First-principles data

Compound & Space group & Case & Theory & Remark & Theoretical band gap [eV] & measured \\
\hline
BiS3Sb3 & R-3m, rhombohedral & - & HSE06+D3(BJ) & - & 0.00 & - \\
BiCl6In & R-3, rhombohedral & - & BEEF-vdW & - & 2.57 & - \\
CGe5NbSi5 & P3m1, trigonal & - & GFN1-xTB (tight binding) & doubtful: it relaxed to a cell whose proportions differ from the given one's by over 8% & 0.00 & - \\
beta′-Cu4Ti & - & - & PBEsol+DMFT & - & 0.00 & - \\
Sr2SnH8 & C2/m & -2% biaxial strain in the (001) plane & HSE06 & - & 3.30 & - \\
Al2Co6Ga3In & Cm, monoclinic & - & MS0 & - & 0.00 & - \\
Sc3GaAl3P7 & R3m & - & evGW0@r²SCAN & - & 2.39 & - \\
Mn2Sn2U & I4/mmm, tetragonal & - & LDA & not the ground state & 0.00 & - \\
CoIn6 & P4/mmm, tetragonal & +1% strain applied along the [100] axis & HSE06 & - & 0.00 & - \\
La3LuO9Sc2 & P3m1, trigonal & -3% biaxial strain parallel to (0001) & MS0 & - & 3.64 & - \\
LaRu2Si2 & I4/mmm, tetragonal & at the lattice parameters of URu2Si2 & HSE06 & - & 0.00 & unstrained LaRu2Si2 (ThCr2Si2 type, I4/mmm): band gap = 0 eV (a metal, no gap) \\
orthorhombic-I ZrO2 & Pbca & - & r²SCAN+rVV10 & - & 4.25 & ZrO2 (phase not stated): band gap = 5.8 eV \\
Au2Ni5Rh4 & P-1, triclinic & - & HISS & - & 0.00 & - \\
BeGa2Te4 & I-4, tetragonal & +2% biaxial strain parallel to (001), zero out-of-plane strain & HSE06 & - & 1.74 & - \\
CoCu2Sn4 & C2/m & - & PBEsol & - & 0.00 & - \\
CoO2Pt delafossite & - & -1% strain applied along the [1-100] axis & HSE06 & - & 0.00 & unstrained CoO2Pt (delafossite 3R, R-3m): band gap = 0 eV (metallic, no gap) \\